r2SCANh gives GeSi3 (R-3m) a V/N of 20.6 Å^3/atom.
mBEEF gives triclinic Cs1 H4 Rb1 Si2 (P1) a V/N of 27.3 Å^3/atom.
PBEsol gives tetragonal Cs1 Mg2 Na1 Sb2 (P4mm) a V/N of 33.5 Å^3/atom.
optPBE-vdW gives orthorhombic ordered CdS0.25Se0.75 (Pmn21) a V/N of 29.2 Å^3/atom.
PET-MAD-S 1.6 (machine-learned potential) predicts that In3NAs2 (Imm2) has a V/N of 23.3 Å^3/atom.
LDA predicts that AgInSe2 (C2/m) has a V/N of 21.2 Å^3/atom. Experiment gives AgInSe2 (I-42d) a volume of 27.27 Å³/atom (diffraction).
WC gives orthorhombic Ge1 Rh4 Si1 Ti2 (Cmmm) a V/N of 13.8 Å^3/atom.
HSE06 predicts that trigonal barium digermanide (P-3m1) has a V/N of 27.8 Å^3/atom. Experimentally, BaGe2 (I41/amd) has a volume of 27.93 Å³/atom (diffraction).
rev-vdW-DF2 gives Ca2CuAl3 (R-3m) a V/N of 20.1 Å^3/atom.
r2SCAN gives orthorhombic Al4 Ir1 Ni2 Ru1 (Pmm2) a V/N of 12.6 Å^3/atom.
WC predicts that Heusler TaCo2Al has a V/N of 12.9 Å^3/atom.
PBEsol gives monoclinic Al3 As2 Ga1 P1 Sb1 (Pm) a V/N of 23.7 Å^3/atom.